DFT results

DFT (r2SCAN) gives BeZnTe2 (No. 31) (+2.4% uniaxial strain along [001], other dimensions held) a static permittivity of 9.6.

mTASK gives Sn2PtS3Se3 (No. 156) a hole mass (harmonic mean over directions) of 1.317 m_e.

mTASK predicts that Ga2Al3N5 (R3m) has a calculated smallest direct gap of 4.060 eV. When Ga2Al3N5 (alloy, P63mc) is measured, the band gap is 5.0 eV (film, 10 K, band-edge photoluminescence peak).

hybrid DFT (HSE06) gives ordered Mg0.5Zn0.5Se0.5Te0.5 (No. 160) a calculated smallest direct gap of 2.478 eV.